Simulation summary

Calculations on tantalum nitride [P$\bar{6}$2m] with LDA yield a bulk modulus of 346 GPa. When TaN (P-62m) is measured, the bulk modulus is 288 GPa (powder, synchrotron X-ray diffraction in a diamond anvil cell). Calculations on La$_{2}$PtCdGe$_{2}$ [P$\bar{6}$m2] with PET-OMAD-S (machine-learned potential) yield a bulk modulus of 74 GPa. Calculations on InGaNAs [P3m1] with LDA yield a bulk modulus of 96 GPa. With MACE-MPA-0 (machine-learned potential), we obtain for rock-salt tin telluride a bulk modulus of 38 GPa. Experiment gives it a bulk modulus of 43.5 GPa (cubic, 300 K). With PBE, we obtain for ordered AlP$_{0.5}$As$_{0.5}$ [P$\bar{4}$m2] a bulk modulus of 75 GPa. Calculations on face-centered cubic aluminum with r2SCAN yield a bulk modulus of 95 GPa. In the lab, it shows a bulk modulus of 70 GPa. With PBE+D3(BJ), we obtain for Sc$_{2}$SeTe$_{2}$ [R3m] a bulk modulus of 36 GPa. Calculations on gallium telluride [P6$_{3}$mc] with MACE-MPA-0+D3(BJ) (machine-learned potential) yield a bulk modulus of 31 GPa. Measurements on GaTe (C2/m) find a bulk modulus of 36.1 GPa (high-pressure diffraction). Calculations on Mg2AsBr [R3m] with PBE+D3(BJ) yield a bulk modulus of 30 GPa. Calculations on ordered GaP$_{0.25}$As$_{0.75}$ [Pmm2] with PBE yield a bulk modulus of 67 GPa. With PW91, we obtain for ZnO [F-43m] a bulk modulus of 132 GPa. Measurements on ZnO (P63mc) find a bulk modulus of 141.4 GPa. With r2SCAN, we obtain for CdHgZnS3 [P3m1] a bulk modulus of 64 GPa. Calculations on AuInO2 [R-3m] with MACE-MPA-0 (machine-learned potential) yield a bulk modulus of 108 GPa. With PBE, we obtain for Mg$_{2}$Zn$_{2}$TeSe$_{3}$ [Fmm2] a bulk modulus of 47 GPa. With MACE-MPA-0 (machine-learned potential), we obtain for MgZn$_{3}$S$_{3}$Te [P3m1] a bulk modulus of 54 GPa. Calculations on PtPdNi$_{2}$ [P4mm] with PET-OMat-S (machine-learned potential) yield a bulk modulus of 199 GPa. With PET-OMAD-S+D3(BJ) (machine-learned potential), we obtain for Ga$_{3}$As$_{2}$Bi [I$\bar{4}$m2] a bulk modulus of 57 GPa. Calculations on YGaAl$_{2}$N$_{4}$ [P3m1] with PET-OMat-S (machine-learned potential) (remark: doubtful: the cell is unstable against strain in DFT) yield a bulk modulus of 147 GPa. Calculations on potassium dichloroargentate [P$\bar{3}$m1] with PW91 yield a bulk modulus of 29 GPa. With PET-OMat-S (machine-learned potential), we obtain for MoHg$_{7}$ [Fm$\bar{3}$m] a bulk modulus of 78 GPa. With SevenNet-0 (machine-learned potential), we obtain for PtCoNi2Si4 [Pm] (remark: doubtful: it relaxed to a cell whose proportions differ from the given one's by over 8%) a bulk modulus of 171 GPa. Calculations on PbSi$_{5}$N$_{8}$ [Pm] with PET-MAD-S 1.6 (machine-learned potential) yield a bulk modulus of 169 GPa. With PET-MAD-S 1.6 (machine-learned potential), we obtain for hcp copper [P6$_{3}$/mmc] a bulk modulus of 138 GPa. When Cu (Fm-3m) is measured, the bulk modulus is 140 GPa (cold-drawn). Calculations on ordered In0.5Ga0.5AlO3 [Cm] with MACE-MPA-0 (machine-learned potential) yield a bulk modulus of 137 GPa. With SevenNet-0 (machine-learned potential), we obtain for La$_{2}$CuS$_{4}$ [I4/mmm] a bulk modulus of 87 GPa. With r2SCAN, we obtain for SnSi$_{5}$ [P3m1] (at the lattice parameters of GeSi$_{5}$) a bulk modulus of 116 GPa. With WC, we obtain for HgSe$_{2}$ [Pa$\bar{3}$] a bulk modulus of 65 GPa. With PET-OMat-S (machine-learned potential), we obtain for GaIn$_{2}$Sb$_{3}$ [P3m1] a bulk modulus of 36 GPa. Calculations on germanium-I (pressure: 8 GPa) with Tersoff (force field) yield a bulk modulus of 109 GPa. In the lab, Ge (4-coordinated, Fd-3m) at ambient pressure shows a bulk modulus of 75 GPa. Calculations on ordered Ta$_{0.5}$Nb$_{0.5}$O$_{2}$ [P$\bar{4}$2$_{1}$m] with MACE-MPA-0 (machine-learned potential) yield a bulk modulus of 249 GPa. With PBEsol, we obtain for HfMoN$_{2}$F$_{2}$ [P$\bar{4}$m2] a bulk modulus of 235 GPa. With PBEsol, we obtain for potassium iodide [Fm$\bar{3}$m] a bulk modulus of 12 GPa. Experimentally, it has a bulk modulus of 12.3 GPa (single crystal, 298 K, from single-crystal elastic constants).